Computed values

r2SCAN meta-GGA gives CuSbSe (Pbcn) a volume of 25 Å³ per atom. r2SCAN+U predicts that V4Ni2O9 (Cc) has a volume of 10 Å³ per atom. DFT (PBEsol) gives GdHg3 (P63/mmc) a volume of 23 Å³ per atom. r2SCAN meta-GGA gives PbMn2 (Cmcm) a volume of 19 Å³ per atom. r2SCAN meta-GGA predicts that Al2Ru3Si (Cmmm) has a volume of 13 Å³ per atom. r2SCAN+rVV10 gives Pb2SiSe4 (P21/c) a volume of 28 Å³ per atom. In the lab, it shows a volume of 27.97 Å³/atom (diffraction). r2SCAN meta-GGA predicts that W3MnB3 (Cmcm) has a volume of 10 Å³ per atom. r2SCAN meta-GGA predicts that RbIrF6 (R-3m) has a volume of 16 Å³ per atom. r2SCAN meta-GGA predicts that Cu3GdBa4O9 (Pm-3n) has a volume of 16 Å³ per atom. r2SCAN meta-GGA predicts that Ga2ZnGeAs4 (I-42m) has a volume of 23 Å³ per atom. r2SCAN meta-GGA gives GaSr3N3 (P63/m) a volume of 19 Å³ per atom. Measurements on GaSr3N3 (P63/m) find a volume of 19.25 Å³/atom (235 K, diffraction). r2SCAN+rVV10 predicts that Sn2HgCaAs4 (I-4) has a volume of 30 Å³ per atom. r2SCAN meta-GGA gives Tb2Rh3Ga5 (Ibam) a volume of 18 Å³ per atom. HSE06 hybrid DFT predicts that Mn3GeO6 (R3) has a volume of 10 Å³ per atom. r2SCAN meta-GGA gives Al4BaSe7 (Pc) a volume of 27 Å³ per atom. Experiment gives it a volume of 25.32 Å³/atom (93 K, diffraction). r2SCAN meta-GGA predicts that Sc2GeTe (R-3m) has a volume of 23 Å³ per atom. r2SCAN+U+rVV10 gives VCu2O5 (P21/c) a volume of 12 Å³ per atom. r2SCAN meta-GGA gives As2Se5 (P21/c) a volume of 31 Å³ per atom. r2SCAN meta-GGA predicts that MgCsH3 (R-3m) has a volume of 17 Å³ per atom. r2SCAN+U gives V2MgO5 (Cmcm) a volume of 13 Å³ per atom. r2SCAN meta-GGA gives Mg2MnGa3 (Cmcm) a volume of 17 Å³ per atom. HSE06 hybrid DFT predicts that Ti3Mn2O8 (Pmna) has a volume of 12 Å³ per atom. r2SCAN meta-GGA predicts that lithium calcium phosphate (Cmcm) has a volume of 12 Å³ per atom. When LiCaPO4 (P31c) is measured, the volume is 11.63 Å³/atom (diffraction). r2SCAN meta-GGA predicts that Pt2LaCa2 (R-3) has a volume of 26 Å³ per atom.